First-principles data

compound  symmetry  system  observed  method  remark  result
Zr2SnC MAX phase  P63/mmc  (20-21) slab  -  DFT-r2SCAN  -  surface energy σ 1.71 J m⁻²
BaCu6As2  P4/mmm  -  -  r2SCAN+rVV10  -  formation energy -0.34 eV/atom
Fe2GaSi (iron gallium silicide)  P4/mmm  -  -  DFT-r2SCAN  -  density ρ 8.00 g/cm³; energy above the convex hull of competing phases 141 meV atom⁻¹; energy of cohesion 4.27 eV/atom; density of states at the Fermi level 0.71 per eV per atom
Li6Zr2O7  C2/c  -  -  DFT-HSE06  -  calculated bandgap 5.76 eV
chalcopyrite CuInSe2  -  -  volume 24.24 Å³/atom (diffraction)  r2SCAN+rVV10  -  V/N 24.2 Å³ per atom
CaCuF4 (calcium copper fluoride)  I4/mcm  -  -  r2SCAN+U  -  highest magnetic moment on any atom 0.79 μB; spontaneous magnetization 0.00 T; magnetic energy difference ΔE = E_other − E_FM (lowest-energy other order) -1 meV per magnetic atom
Gd2CoOs3Ge4 (gadolinium cobalt osmium germanide)  P-4m2  -  -  PBEsol+DMFT at 600 K with a fixed double counting, paramagnetic  -  DMFT bandgap E_g in the PM phase 0.0 eV; DMFT mass renormalization 1.06; γ_DMFT per f.u. 13.7 mJ/(mol K²); instantaneous local moment from dynamical mean-field theory 1.407 μB; DMFT persistent local moment 0.10 μB
beta-SnSe  Cmcm  -  formation enthalpy -94.5 kJ/mol (β, 298 K)  r2SCAN+rVV10  -  formation energy -0.46 eV/atom
Nb4CoSi (niobium cobalt silicide)  P4/mcc  (310) slab, spin polarisation off  -  DFT-r2SCAN  -  E_vac − E_F 4.06 eV
RbTbO2 (rubidium terbium oxide)  R-3m  (10-14) slab  -  r2SCAN+rVV10  4f levels left out  ionization energy 3.80 eV
LiHgAsO4  I-4  -  -  DFT-r2SCAN  -  density ρ 5.59 g/cm³; energy above the convex hull of competing phases 39 meV atom⁻¹; energy of cohesion 3.67 eV/atom
Zn2SnS4 (zinc tin sulfide)  I-42m  -  -  DFT-r2SCAN  -  bulk modulus 42 GPa
TiSn9O20 (titanium tin oxide)  C2/m  (11-1) slab  -  DFT-r2SCAN  -  surface energy σ 1.40 J m⁻²
Ba3CrO5 (barium chromium oxide)  I4/mcm  -  -  DFT-r2SCAN  -  formation energy -2.79 eV/atom
Sc-Co-Al compound ScCo3Al2  P-3m1  -  -  DFT-r2SCAN  -  shear modulus μ 96 GPa; tensile modulus 231 GPa
Cu3NbO4 (copper niobium oxide)  I-42m  -  -  the RPA on a reaction (on r2SCAN's orbitals, with some energies from r2SCAN)  from its rivals  average discharge voltage to a 0.05 V cutoff vs. Li metal (RPA) 1.31 V
K4Zr5O12 (potassium zirconium oxide)  P-3m1  -  -  DFT-r2SCAN  -  shear modulus μ 60 GPa; tensile modulus 158 GPa
CaAsP2  P-1  -  -  the RPA on formation and cohesion (on r2SCAN's orbitals)  from grey As  random-phase-approximation (RPA) formation energy -0.67 eV/atom
Rb2Sn2O3 (rubidium tin oxide)  R-3m  -  -  r2SCAN+rVV10  -  magnetic moment per atom 0.00 μB/atom
Li2Pd  P6/mmm  (11-20) surface  -  DFT-r2SCAN  -  E_vac − E_F 3.07 eV
Fe2TiO5 (iron titanium oxide)  C2/c  -  Fe2TiO5 (pseudobrookite, Cmcm): formation enthalpy -1753.5 kJ/mol (298 K)  r2SCAN+U  -  formation energy -2.27 eV/atom
Ag2CdGeO4  I-4  -  -  the RPA on formation and cohesion (on r2SCAN's orbitals)  -  RPA cohesive energy 3.55 eV/atom; random-phase-approximation (RPA) formation energy -1.03 eV/atom
NiV2Te2O10  P-1  start: r²SCAN  -  spin-polarised G0W0@r2SCAN  -  energy separation from the CBM up to the lowest empty d state in one-shot GW on r2SCAN 0.00 eV
Sr2YSbO6  P21/c  (111) surface  -  DFT-r2SCAN  -  surface energy σ 1.34 J m⁻²